Simulation summary

## UCoGa$_{5}$ (P4/mmm)
HISS results
volume: 17 Å³ per atom
measured: volume 17.24 Å³/atom (diffraction)

## SrNbSb2 (R-3m)
DFT (PBEsol) results
volume: 27 Å³ per atom

## Pb$_{3}$Sn$_{2}$SSe$_{4}$ (R3m), -1.5% biaxial strain in the (0001) plane
GAM results
volume: 30 Å³ per atom

## Ti$_{4}$CoCu (P4/mmm)
r2SCAN meta-GGA results
volume: 15 Å³ per atom

## Sc$_{5}$Ag$_{4}$Al (P4/mmm), -0.75% biaxial strain in the (100) plane
HSE06 hybrid DFT results
volume: 20 Å³ per atom

## MgLa$_{3}$Ru (Pm$\bar{3}$m)
HSE06 hybrid DFT results
volume: 34 Å³ per atom

## SrAuAs (P-6m2)
DFT (PBEsol) results
volume: 24 Å³ per atom

## kesterite Cu2ZnGeS4 (I-4)
DFT (PBEsol) results
volume: 18 Å³ per atom

## Zr$_{3}$S (P6$_{3}$22)
r2SCAN meta-GGA results
volume: 22 Å³ per atom

## CaGeSe$_{2}$ (Fd$\bar{3}$m)
DFT (PBEsol) results
volume: 24 Å³ per atom

## Ru$_{5}$RhPt$_{2}$ (P3m1), +0.75% uniaxial strain along [11-20]
DFT (PBEsol) results
volume: 14 Å³ per atom

## Nb$_{2}$RuMo (P4/mmm)
DFT-LDA results
volume: 16 Å³ per atom

## Ir2AgRh3Ni2Al8 (Amm2)
DFT (PBEsol) results
volume: 13 Å³ per atom

## KSmO$_{2}$ (R$\bar{3}$m)
CHGNet 0.3.0 (machine-learned potential) results
volume: 18 Å³ per atom

## Co$_{2}$PtAl$_{4}$ (Imm2)
EAM (force field) results
remark: doubtful: it relaxed to a cell whose proportions differ from the given one's by over 8%
volume: 14 Å³ per atom

## Ba$_{2}$PbTeO$_{6}$ (C2/m)
HSE06 hybrid DFT results
volume: 16 Å³ per atom

## Hf3Pt (Pm-3n)
r2SCAN meta-GGA results
volume: 19 Å³ per atom

## LiNbRhTl (F$\bar{4}$3m)
sX-LDA results
volume: 16 Å³ per atom

## In5AlP4Bi2 (P3m1)
DFT (PBEsol) results
volume: 28 Å³ per atom

## ordered Hg$_{0.125}$Cd$_{0.875}$S$_{0.75}$Se$_{0.25}$ (P3m1)
Stillinger-Weber (force field) results
volume: 26 Å³ per atom

## KV2Br6 (P-31m), spins alternating (11-20) planes
DFT (PBEsol) results
volume: 30 Å³ per atom

## Ti3Rh2Cu2Al (Pmm2)
BLYP results
volume: 16 Å³ per atom

## ordered Hg$_{0.5}$Zn$_{0.5}$Se$_{0.5}$Te$_{0.5}$ (R3m)
r2SCAN meta-GGA results
volume: 29 Å³ per atom

## ordered RuAs$_{1.5}$P$_{0.5}$ (Pm)
r2SCAN meta-GGA results
volume: 16 Å³ per atom